First-principles data

formula, symmetry, observed, method, result
Sr3Cu4O8, Ibam, -, r²SCAN+U, largest atomic moment 0.64 μB; magnetisation 0.00 T; lead of parallel spins over the best other order -13 meV per magnetic atom
Ru₄Os₅Ga₃Al₃Si₉, No. 2, -, GGA-PBEsol, density 9.37 g/cm³; energy above competing phases 8 meV/atom
Fe₃Ga₂Al₆, No. 2, -, r²SCAN, bulk modulus 106 GPa
BeAl₄, No. 87, -, a learned potential, "cost of the cheapest exchange of two atoms by a learned potential, in cells that it relaxed and DFT didn't -0.02 eV; height of the lowest other order in the smallest cells, or in any if it lies clearly below the crystal, by a learned potential, in cells that it relaxed and DFT didn't -42 meV per atom"
Er₇Ga₂Si₆, No. 71, -, r²SCAN+rVV10, bulk modulus 99 GPa
ScInS2, R-3m, -, r²SCAN+rVV10, volume 22.3 Å³/atom
Cs₄Rb₄Au₇Br, No. 215, -, "G₀W₀@r²SCAN, before the exciton", "calculated band gap by G0W0, before the exciton 2.64 eV"
Ti₃Co₂Cd, No. 227, -, r²SCAN, density 6.84 g/cm³; energy above competing phases 252 meV/atom; cohesive energy 4.14 eV/atom; states at Fermi level 0.68 per eV per atom
TaON, C2/m, "smallest direct gap = 2.59 eV (powder, optical)", r²SCAN, calculated least direct gap 2.86 eV
CuSiPS, No. 160, -, r²SCAN+rVV10, shear modulus 51 GPa; Young's modulus 130 GPa
(331) AgHg₃ surface, No. 221, -, r²SCAN, surface energy 0.23 J/m2
CaHf₂Sn₄, No. 139, -, r²SCAN, density 8.53 g/cm³; energy above competing phases 158 meV/atom; cohesive energy 4.28 eV/atom; states at Fermi level 0.51 per eV per atom
Si₃P₃H, No. 62, -, r²SCAN, volume 21.2 Å³/atom
orthopyroxene zinc metasilicate, -, -, r²SCAN, net moment 0.00 μB/atom
Li₂B₄O₇ (lithium tetraborate), No. 110, -, r²SCAN, net moment 0.00 μB/atom
Hf3ZrO8, P1, -, HSE, calculated least direct gap 5.57 eV; calculated band gap with spin-orbit coupling 5.51 eV